Computed values

formula, symmetry, case, method, remark, result, measured
monoclinic Sc2CuAgSn2S6, #8, uniaxially strained by +1% along [100], PET-OMAD-S (machine-learned potential), -, elastic strain energy 0.249 meV atom⁻¹; applied uniaxial stress (σ > 0 for tension) 0.411 GPa, -
trigonal Co2AlGe2, #164, -, LDA, without LO-TO splitting, top zone-centre optical mode 365 cm-1, -
tetragonal MnV3P2, #107, -, MS-B86bl, -, calculated bandgap 0.00 eV, -
cubic Mo6PtIr, #200, -, PBEsol, -, lowest ω_opt(Γ) (< 0 if imaginary) 94.79 cm-1, -
TaTiC2, P4/mmm, -, PBEsol, -, ρph(300 K) in the ab plane 13.60 μΩ-cm; c-axis resistivity due to electron-phonon scattering at 300 K 12.87 μΩ-cm; electron-phonon mass enhancement parameter λ 0.470; mean free path le of conduction electrons at 300 K 7.310 nm, -
orthorhombic BaCoIrAs2, #22, -, PBEsol, doubtful: it relaxed to a cell whose proportions differ from the given one's by over 8%, atomic volume 19.8 A^3/atom, -
ScRuCo2C, P4/mmm, -1% biaxial strain in the (001) plane, PBEsol+SOC, -, magnetic moment per atom 0.19 Bohr magnetons per atom, -
cubic MgZnSi, #216, fixed MgZnGa cell, AM05, -, lowest ω_opt(Γ) (< 0 if imaginary) 215.5 cm-1, -
tetragonal PdAuIn2, #123, fixed PdNiIn2 cell, HISS, -, DOS near EF (about ±0.2 eV) 0.168 states/eV per atom; average Fermi velocity 13.96 10⁵ m/s, -
orthorhombic WMoRh2, #47, -, HISS, -, lowest ω_opt(Γ) (< 0 if imaginary) 119.5 cm-1, -
cubic yttrium niobate, #216, -, vdW-DF3-opt1, -, electron effective mass m* 0.75 mₑ, -
BaMnZnF6, P312, -, HSE06+BSE, -, Eb (lowest direct exciton) 1.698 eV; refractive index at 589 nm including excitonic effects 1.476, -
tetragonal HfRu2B2, #139, -, r²SCAN-L, -, DOS near EF (about ±0.2 eV) 0.619 states/eV per atom, -
rhombohedral InGa4PAs4, #160, -, r²SCAN, without LO-TO splitting, top zone-centre optical mode 362 cm-1, -
rhombohedral HfTi2S6, #148, -, PET-OMat-S+D3(BJ) (machine-learned potential), without LO-TO splitting, top zone-centre optical mode 364 cm-1, -
cubic trimanganese silicide, #221, -, MS-PBEl, -, magnetic moment per atom 1.39 Bohr magnetons per atom, -
monoclinic Ti2SiGe, #6, -, HSE12s, -, calculated bandgap 0.00 eV, -
monoclinic Rb2CsKAg4Se4, #12, -, SCAN+rVV10, -, formation energy -0.77 eV atom⁻¹, -
tetragonal Mg2AgInSe4, #121, -, r²SCAN0, -, calculated bandgap 3.11 eV, -
monoclinic C2H3HgClN, #11, -, r²SCAN+D3(BJ), without LO-TO splitting, top zone-centre optical mode 3129 cm-1, -
orthorhombic Ga4PAs2Bi, #38, -, PBEsol, without LO-TO splitting, top zone-centre optical mode 320 cm-1, -
half-Heusler TiPdGe, -, ε_biax = -1.5% in the (110) plane, HSE06, -, calculated minimum vertical band gap 1.943 eV; elastic strain energy 6.444 meV atom⁻¹; average in-plane stress (tensile positive) -4.245 GPa, -
monoclinic Cu5Sn, #10, -, PBEsol, doubtful: it relaxed to a cell whose proportions differ from the given one's by over 8%, atomic volume 13.0 A^3/atom, -
rhombohedral BaSrTe2, #160, -, DD-RSH-CAM, -, calculated minimum vertical band gap 3.370 eV, -
Ta3Te, Pm-3n, -, MS-PBEl, -, calculated bandgap 0.00 eV, -
IrPt4, I4/m, +1% uniaxial strain along [110], MS-PBEl, -, atomic volume 14.7 A^3/atom, -
monoclinic CdHgSe2, #8, -, r²SCAN, -, average nearest-neighbor distance around Cd (CN = 4) 2.658 Å; average nearest-neighbor distance around Hg (CN = 4) 2.677 Å, -
rhombohedral BTO, -, P = 10 GPa, rigid-ion Morse (force field), -, atomic volume 12.1 A^3/atom, BaTiO3 (R3m) at ambient pressure: volume = 12.83 Å³/atom (diffraction)
trigonal Pt2Zn2Ga, #164, -, MS1, -, DOS near EF (about ±0.2 eV) 0.422 states/eV per atom, -
orthorhombic Ba4SeTe3, #65, -, SevenNet-l3i5 (machine-learned potential), without LO-TO splitting, top zone-centre optical mode 107 cm-1, -
tetragonal CuNb2Sb3, #115, -, r²SCAN, -, lowest ω_opt(Γ) (< 0 if imaginary) 90.42 cm-1, -
In4NSbPAs, Cm, -, r²SCAN, -, a-axis lattice constant 13.73 Å; b lattice parameter 4.150 Å; c-axis lattice parameter 7.243 Å; theoretical density 5.741 g/cm³; average nearest-neighbor distance 2.422 Å; β (conventional cell) 100.7 deg, -